Computed values

Q: What does r²SCAN+D4 give for the (0 1 0) Rb2CdZn2S4 surface (C2/m, #12) (5.8 Å thin film)?
A: The theoretical bandgap energy is 0.87 eV.

Q: What does PBEsol give for the (110) surface of Mg3ZnAl (C2/m) (16.7 Å film)?
A: The DOS within ~0.2 eV of E_F is 0.408 states/eV per atom.

Q: What does r2SCAN give for the neutral point defect V_Ni (site 1 of 3) in Y2Ni4CuAs3 (P-4m2, #115) (30 atoms per supercell)?
A: The DOS within ~0.4 eV of E_F is 0.516 states/eV per atom.

Q: What does LDA (VWN) give for the (1 0 0) Ag5Sn surface (Cmmm, #65) (6.3 Å thin film)?
A: The DOS within ~0.2 eV of E_F is 0.381 states/eV per atom.

Q: What does HSE06 give for the (1 0 1) Mg4GaSn surface (P4/mmm, #123) (3.8 Å thin film)?
A: The DOS within ~0.2 eV of E_F is 0.492 states/eV per atom.

Q: What does SevenNet-0 (machine-learned potential) give for FePt3Ni4 (Immm, #71)?
A: The shear modulus (VRH average) is 64.46 GPa, the E_VRH is 175.5 GPa, the Poisson's ratio (Hill) is 0.361, the aggregate compressional wave velocity V_P is 4.585 km s⁻¹, the aggregate shear-wave velocity V_S is 2.138 km s⁻¹ and the Θ_D (elastic) is 305.7 K.

Task: estimate the LAK result for the neutral point defect Te_Hf in HfZrCTe (P-3m1, #164) (32 atoms per supercell).
Answer: DOS within ~0.4 eV of E_F 0.264 states/eV per atom

Q: What does r²SCAN+SOC give for the (1 0 0) ordered Hg0.4Zn0.6S surface (Imm2, #44) (7.8 Å thin film) (remark: doubtful: it includes the strain energy of another functional's geometry)?
A: The surface energy σ is 0.37 J/m².

Q: What does rVV10 give for CuV2F12 (P-1, #2)?
A: The K_0 is 22 GPa.

Q: What does r2SCAN give for the (1 0 0) AgInBi surface (Immm, #71) (6.2 Å thin film)?
A: The surface energy σ is 0.55 J/m².

Q: What does PBEsol give for the neutral point defect V_H in H4CoO2Br2 (C2/m, #12) (27 atoms per supercell)?
A: The net spin magnetic moment per cell is 10 μB.

Task: estimate the BEEF-vdW result for a neutral Si-on-Ni antisite (4-fold site) in La2Ni3ZnSi4 (P-4m2) (30-atom cell).
Answer: DOS within ~0.4 eV of E_F 0.370 states/eV per atom

Task: estimate the r2SCAN result for the (1 0 0) ordered Sn0.5Ge0.5O2 surface (Pmmm, #47) (7.6 Å thin film).
Answer: electron affinity 5.85 eV

Task: estimate the HSE06 result for Ta3Nb3W2C4 (P3m1).
Answer: DOS within ~0.4 eV of E_F 0.285 states/eV per atom

Task: estimate the mBEEF result for a neutral Ar interstitial in Mg15Sb (P-6m2) (48-atom cell, Sb-rich).
Answer: ΔE_f 4.85 eV

Task: estimate the r2SCAN result for the (1 1 0) FeIr8 surface (I4/mmm, #139) (11.4 Å thin film).
Answer: WF 5.48 eV

Q: What does LDA give for BaMn2Bi2 (I4/mmm) (remark: not the ground state)?
A: The DOS within ~0.4 eV of E_F is 0.870 states/eV per atom, the spin polarisation near the Fermi level is -45.65 % and the maximum local spin moment is 4.021 μB.
Experiment gives it an ordered moment of 3.83 μB (ThCr2Si2-type, single crystal, for Mn, 4 K, single-crystal neutron diffraction).

Q: What does LDA give for a (0001) slab of Co2Si3 (about 9 Å thick, with aluminum in place of the outermost silicon)?
A: The WF is 4.08 eV.

Task: estimate the PBEsol result for Sr2CuPAs (Cmc21, #36).
Answer: E_form -0.82 eV/atom

Q: What does HSE06 give for the neutral point defect Ba_Sr in ordered Ba0.5Sr0.5Zn (R3m, #160) (28 atoms per supercell)?
A: The DOS within ~0.4 eV of E_F is 0.822 states/eV per atom.

Q: What does PBEsol give for the (1 1 0) Y5ScCu4 surface (P4/mmm, #123) (9.7 Å thin film)?
A: The WF is 3.15 eV.

Task: estimate the MACE-MPA-0 (machine-learned potential) result for the point defect Cd_In (site 2 of 4) in Ni6CuIn5 (P-6m2, #187) (1/15 substitution).
Answer: energy of substitution 0.41 eV

Q: What does r2SCAN give for Mg2Pb2SnS5 (R3m, #160)?
A: The theoretical bandgap energy is 0.54 eV.

Task: estimate the HSE03 result for the (1 1 0) CaYRh2 surface (P4/mmm, #123) (9.5 Å thin film).
Answer: WF 3.24 eV